Simulation summary

We ran PET-OMAD-S (machine-learned potential) on NaZn₂ (P6/mmm) and found that its bulk modulus B_0 is 33 GPa. We ran PBE+D3(BJ) on WNbS₂Se₂ (P3m1) and found that its bulk modulus B_0 is 58 GPa. When Na₃AsS₄ (I4̄3m) (cell parameters taken from Na₃PS₄) is calculated with LDA, the bulk modulus B_0 is 36 GPa. We ran PET-OMAD-S (machine-learned potential) on NbWO₄ (Cmmm) and found that its bulk modulus B_0 is 263 GPa. When V₂SiC (P4/mmm) is calculated with PET-OMAD-S (machine-learned potential), the bulk modulus B_0 is 199 GPa. We ran SevenNet-l3i5 (machine-learned potential) on SnCdZn₄O₆ (Cm) and found that its bulk modulus B_0 is 98 GPa. When CoAl₂ (I4/mmm) is calculated with r²SCAN, the bulk modulus B_0 is 158 GPa. We ran SevenNet-l3i5 (machine-learned potential) on TiMo (Cmmm) and found that its bulk modulus B_0 is 173 GPa. As measured, TaN (phase not stated) has a bulk modulus of 288 GPa. We ran PBE on TaN (P6₃mc) and found that its bulk modulus B_0 is 248 GPa. When LuHfNbAl (Pmm2) is calculated with PET-OMat-S (machine-learned potential), the bulk modulus B_0 is 91 GPa. We ran PET-OMAD-S (machine-learned potential) on ordered ZnSe₀.₂₅Te₀.₇₅ (P3m1) and found that its bulk modulus B_0 is 51 GPa. We ran PET-MAD-S 1.6 (machine-learned potential) on YBi₂ (Cmce) and found that its bulk modulus B_0 is 55 GPa. When CuZnO2 (P3m1) is calculated with SevenNet-l3i5 (machine-learned potential), the bulk modulus B_0 is 124 GPa. In experiments on NbN (Fm-3m), the bulk modulus is 348 GPa. When NbN (Fm3̄m) is calculated with PBE, the bulk modulus B_0 is 309 GPa. We ran MACE-MPA-0 (machine-learned potential) on Pb₄CdSnTe₆ (P3̄m1) and found that its bulk modulus B_0 is 39 GPa. We ran PET-OMat-S (machine-learned potential) on W2TeO9 (Cmmm) and found that its bulk modulus B_0 is 157 GPa. When Rb2LiBiCl6 (P4/mmm) is calculated with PET-OMat-S (machine-learned potential), the bulk modulus B_0 is 17 GPa. We ran PBEsol on ordered Sn₀.₅Si₀.₅C (P3m1) and found that its bulk modulus B_0 is 170 GPa. We ran PBEsol+D3(BJ) on Al₂Se₂ClBr (Pmm2) and found that its bulk modulus B_0 is 39 GPa. We ran PET-OMat-S (machine-learned potential) on ordered AlP₀.₃₇₅As₀.₆₂₅ (Pm) and found that its bulk modulus B_0 is 72 GPa. We ran PBEsol on Ti₃Mo₃C₂N₄ (P3̄m1) and found that its bulk modulus B_0 is 311 GPa. We ran PET-OMat-S (machine-learned potential) on PtPd₂NiSi₂ (P3m1) and found that its bulk modulus B_0 is 153 GPa. We ran MACE-MPA-0 (machine-learned potential) on AlIn₂GaS₆ (R3) and found that its bulk modulus B_0 is 71 GPa. When In₂GaSb₂As (Imm2) is calculated with MACE-MPA-0 (machine-learned potential), the bulk modulus B_0 is 46 GPa.